DFT results

compound  space group  case  functional  remark  result  lab value
Cs4CdZnSi2  C2/m  -  revTPSS  doubtful: it includes the strain energy of another functional's geometry  E_form 0.01 eV per atom  -
PbCs2F6  Fm-3m  constrained to the Cs2SnF6 lattice  PBEsol  -  lowest zone-centre optic mode frequency (negative when imaginary) 30.97 cm-1; average high-frequency dielectric constant 2.284; static refractive index n(0) averaged over directions 1.511; double refraction (ne − no) 0.000  -
IrRuTaMg  F-43m  -  vdW-DF3-opt2  -  volume per atom 15.1 Å^3/atom  -
CsNa2VO4  I-42m  -  optB88-vdW  -  conduction-band effective mass 1.84 m_e  -
Re2Nb2S5Te3  P3m1  -  HSE06+D3(BJ)  doubtful: it includes the strain energy of another functional's geometry  E_form -0.62 eV per atom  -
Sn4Pd  Ccce  biaxial ε∥ = +1%, (001) plane  PBEsol  -  volume per atom 23.7 Å^3/atom  unstrained Sn4Pd (Ccce): volume = 23.55 Å³/atom (diffraction)
Zn2MgSSe2  Cmc21  -  r²SCAN  -  hole eff. mass (directional harmonic avg.) 0.465 m_e  -
MgSr2BaTe4  P2/m  -  HSE06  doubtful  conduction-band effective mass 0.19 m_e  -
Y4SnSbS2  P2/m  -0.8% biaxial strain in the (010) plane  optPBE-vdW  -  theoretical band gap 0.00 eV  -
C6H8Cl2N2Ni  P2/c  at 6 GPa  r²SCAN+rVV10  -  lowest zone-centre optic mode frequency (negative when imaginary) -48.30 cm-1  -
Hg4Mg3Se2Te5  R3m  -  r²SCAN-L  doubtful: it includes the strain energy of another functional's geometry  E_form -0.56 eV per atom  -
WPd7  I4/mmm  -  EAM (force field)  without LO-TO splitting  top zone-centre optical mode 205 cm-1  -
URh2Ge2  I4/mmm  +1.6% uniaxial strain along [100]  PBEsol  -  density of states within about 0.4 eV of the Fermi energy 1.601 states/eV per atom; maximum local spin moment 1.963 μ_B; strain-induced change in total energy 1.256 meV/atom; applied uniaxial stress (σ > 0 for tension) 1.671 GPa  -
GaNiW6  Pm-3  -  PBEsol  -  volume per atom 14.8 Å^3/atom  -
IrY6O12  R-3  uniaxially strained by +4.5% along [0001]  r²SCAN  -  unit-cell parameter a 9.650 Å; unit cell dimension c 9.751 Å; density ρ 5.813 g/cm3; average nearest-neighbor distance 2.103 Å; shortest O nearest-neighbour distance 1.963 Å; longest O–neighbour distance in the first coordination sphere 2.328 Å  -
AlGaFe  I4mm  pressurized to 6 GPa  PBEsol  -  theoretical band gap 0.00 eV  -